Computed values

DFT-r2SCAN gives iron nickel boride (Fe2Ni21B6) (Fm-3m) a V/N of 9.6 Å³/atom.
DFT-r2SCAN predicts that ZrAlSi (Cmcm) has a V/N of 16.9 Å³/atom.
r²SCAN+U+rVV10 gives potassium silver nickel chloride (K2Ag2NiCl6) (C2/m) a V/N of 27.9 Å³/atom.
DFT-r2SCAN gives YNbNi10 (Pmmm) a V/N of 12.6 Å³/atom.
r²SCAN+rVV10 gives C10H7BrClNO (P-1) a V/N of 11.3 Å³/atom. Experimentally, it has a volume of 12.22 Å³/atom (291 K, diffraction).
DFT-r2SCAN gives Ti4In2C (I41/amd) a V/N of 16.3 Å³/atom.
DFT-r2SCAN predicts that CeTcPH (P4/nmm) has a V/N of 15.8 Å³/atom.
r²SCAN+rVV10 predicts that Cs3KMg2Cl8 (P-3m1) has a V/N of 33.4 Å³/atom.
r²SCAN+rVV10 gives radium calcium bromide (RaCaBr4) (P2/c) a V/N of 36.2 Å³/atom.
DFT-r2SCAN predicts that intermetallic WNi3Rh2 (Cmmm) has a V/N of 12.4 Å³/atom.
r²SCAN+rVV10 predicts that La4PtPS2 (P2/m) has a V/N of 26.5 Å³/atom.
DFT-r2SCAN gives intermetallic Ca3Mg2Ag (P4/mmm) a V/N of 29.1 Å³/atom.
r²SCAN+rVV10 predicts that lithium strontium plutonium bromide (LiSrPuBr6) (P-31c) has a V/N of 32.2 Å³/atom.
DFT-r2SCAN predicts that yttrium copper sulfide (Y5CuS4) (C2/m) has a V/N of 21.6 Å³/atom.
r²SCAN+rVV10 predicts that nickel indium zirconium telluride (NiInZrTe3) (P2_1/m) has a V/N of 27.2 Å³/atom.
DFT-r2SCAN gives Zr6CON (P4_2nm) a V/N of 16.4 Å³/atom.